Calculated properties

Q: What does PET-OMat-S (machine-learned potential) give for Pt2PdNi3 (P3m1, no. 156)?
A: The lowest zone-center optical phonon frequency (negative if imaginary) is 44.77 cm⁻¹.

Task: estimate the HISS result for the ZrAuGa (11-20) surface (P-6m2, no. 187) (4.3 Å thick layer).
Answer: electronic density of states near the Fermi level (within about 0.2 eV) 0.808 states/eV per atom

Q: What does HSEsol give for CaBe2Ge2-type SrPd2Sb2?
A: The electronic density of states near the Fermi level (within about 0.2 eV) is 0.364 states/eV per atom.

Task: estimate the HISS result for an As_S center (site 4 of 7) in Hf3ZrS7Te (P3m1, no. 156) (substituted fraction x = 1/28).
Answer: electronic density of states near the Fermi level (within about 0.4 eV) 0.119 states/eV per atom

Q: What does r²SCAN give for the PtPdSi4 (11-20) surface (R-3m, no. 166) (6.1 Å thick layer)?
A: The electronic density of states near the Fermi level (within about 0.2 eV) is 0.328 states/eV per atom.

Q: What does PBEsol+DMFT give for AuNbS3 (P2_1/m, no. 11)?
A: The computed band-gap energy is 0.00 eV.

Task: estimate the HSE06 result for KSeO4F (P-1, no. 2).
Answer: computed band-gap energy 5.26 eV

Task: estimate the r²SCAN result for Ba8SrCa3N4Bi4 (I4/mmm).
Answer: volume 31.2 Å³/atom

Task: estimate the r2SCAN+D3(BJ) result for a neutral Va_V center in NbV2Ga2 (C2/m, no. 12) (30-atom supercell, referenced to the pure elements).
Answer: defect formation energy 2.63 eV

Q: What does optB86b-vdW give for the Ag3Te (10-11) surface (P6_3/mmc, no. 194) (10.6 Å thick layer)?
A: The electronic density of states near the Fermi level (within about 0.2 eV) is 0.194 states/eV per atom.

Q: What does r2SCAN+rVV10 give for a Si_In center in YInO3 (P6_3cm, no. 185) (substituted fraction x = 1/6)?
A: The computed largest E_g near the Fermi energy is 2.688 eV and the computed HOMO-LUMO energy gap ΔE_HL is 0.000 eV.
When undoped YInO3 (P63cm) is measured, the band gap is 3.8 eV (powder, diffuse reflectance edge).

Task: estimate the LDA result for In7Te10 (R32).
Answer: computed largest E_g near the Fermi energy 0.735 eV and computed HOMO-LUMO energy gap ΔE_HL 0.735 eV

Q: What does r2SCAN+rVV10 give for BaSrTi2O6 (P4mm, no. 99)?
A: The conduction-band effective mass is 0.63 m_e.

Task: estimate the PBEsol result for a P_S center in Ag2HgGeS4 (I-42m, no. 121) (substituted fraction x = 1/16).
Answer: substitution energy 1.09 eV

Q: What does PBEsol give for a Te_As center (site 2 of 4) in In6NPAs4 (Pm, no. 6) (substituted fraction x = 1/8)?
A: The substitution energy is 0.04 eV.

Task: estimate the HSE06 result for the ScSH (11-20) surface (P-6m2, no. 187) (3.5 Å thick layer).
Answer: computed band-gap energy 1.39 eV

Q: What does PET-OMat-S (machine-learned potential) give for CrMoCN (P3m1, no. 156)?
A: The volume is 9.4 Å³/atom.

Task: estimate the r²SCAN result for a neutral Vac_Cu center (site 2 of 2) in Cu2GeSe3 (P31m, no. 157) (36-site supercell).
Answer: average nearest-neighbor outward relaxation at the defect site -0.102 Å and maximum atomic displacement in the host lattice 0.143 Å

Task: estimate the r2SCAN+rVV10 result for Hf2CrN3 (P-3m1).
Answer: electronic density of states near the Fermi level (within about 0.4 eV) 0.276 states/eV per atom, DOS spin polarization near E_F -21.56 % and max. atomic spin moment m_s 2.218 Bohr magnetons

Q: What does SevenNet-l3i5 (machine-learned potential) give for the Ta4W2Mo3 (10-10) surface (P-3m1, no. 164) (3.9 Å thick layer)?
A: The surface energy per unit area is 2.91 J m-2.

Task: estimate the LC-ωPBE result for a neutral Sc_In center (site 3 of 3) in Sc5In3N8 (Cmmm, no. 65) (32-site supercell).
Answer: computed largest E_g near the Fermi energy 6.566 eV and computed HOMO-LUMO energy gap ΔE_HL 6.566 eV

Q: What does r²SCAN give for the InGaNAs (010) surface (Cm, no. 8) (7.4 Å thick layer)?
A: The surface energy per unit area is 0.30 J m-2.

Task: estimate the HISS result for AgCuAsO4 (I-4, no. 82) (remark: doubtful: it relaxed to a cell whose proportions differ from the given one's by over 8%).
Answer: computed largest E_g near the Fermi energy 3.847 eV, computed HOMO-LUMO energy gap ΔE_HL 3.847 eV and max. atomic spin moment m_s 0.824 Bohr magnetons

Q: What does HSE06 give for Li4SO3H4 (Pm, no. 6) (remark: doubtful: the cell and its end members may not have kept one structure)?
A: The excess enthalpy over a mechanical mixture of Ama2 LiOH and Ama2 LiSH is 37.86 meV atom⁻¹.